DFT results

kesterite Na₂ZnSnS₄ by r2SCAN → atomic volume 25 Å3/atom
MnCoCuGe₂ [P3m1] by r2SCAN → atomic volume 14 Å3/atom
Mg₃Nb₂O₈ [C2/c] by r2SCAN+U → atomic volume 11 Å3/atom
Zn3Ta2O8 [C2/c] by r2SCAN → atomic volume 12 Å3/atom [lab value: volume 12.26 Å³/atom (diffraction)]
Nb2Co3Ga [P63/mmc] by r2SCAN → atomic volume 14 Å3/atom
CuBe₂GaTe₄ [I-42m] by r2SCAN → atomic volume 25 Å3/atom
CaMnTe2 [P-4m2] by r2SCAN → atomic volume 37 Å3/atom
MAX-phase Hf₂SnN by r2SCAN → atomic volume 17 Å3/atom